With HSE06, we obtain for SiSe2 [C2/c] a calculated band gap of 1.66 eV. In the lab, SiSe2 (phase not stated) shows a band gap of 2.4 eV.

With HSE06, we obtain for CoCr2SnO6 [No. 146] (cell parameters taken from MnCr2SnO6) a calculated band gap of 3.72 eV.

With PBEsol, we obtain for Rb4HfS4 [No. 121] a calculated band gap of 2.46 eV.

With HSE06, we obtain for Pb4CdS2Te3 [No. 8] (at p = 2 GPa) a calculated band gap of 0.84 eV.

With HSE06, we obtain for KNi2S2 [No. 139] (remark: doubtful: it relaxed to a cell whose proportions differ from the given one's by over 8%) a calculated band gap of 0.00 eV. As measured, KNi2S2 (I4/mmm) has a band gap of 0 eV (a metal, no gap).

With HSE06, we obtain for ScNi2 [No. 227] (uniaxial strain ∥ [001]: -2%) a calculated band gap of 0.00 eV.

Calculations on Pd3In2 [No. 70] (cell parameters taken from Au3In2) with r²SCAN yield a calculated band gap of 0.00 eV.

Calculations on In4Ga2Se5S [No. 156] (uniaxial strain ∥ [1-100]: +2.4%) with B3PW91 yield a calculated band gap of 1.32 eV.

Calculations on Ba2PbTe3 [P-3m1] (-1% biaxial strain in the (0001) plane) with PBE0-1/3 yield a calculated band gap of 3.39 eV.

Calculations on RbHg2InTe4 [No. 23] with HSE06 yield a calculated band gap of 2.10 eV.

Calculations on WMo3S4Te4 [No. 187] (under +1.5% shear between [11-20] and [1-100]) with HSE06+D3(BJ) yield a calculated band gap of 0.00 eV.

With DD-r2SCANH, we obtain for C10H10O2S2 [C2/c] (+1.5% biaxial strain in the (010) plane, other dimensions held) a calculated band gap of 6.43 eV.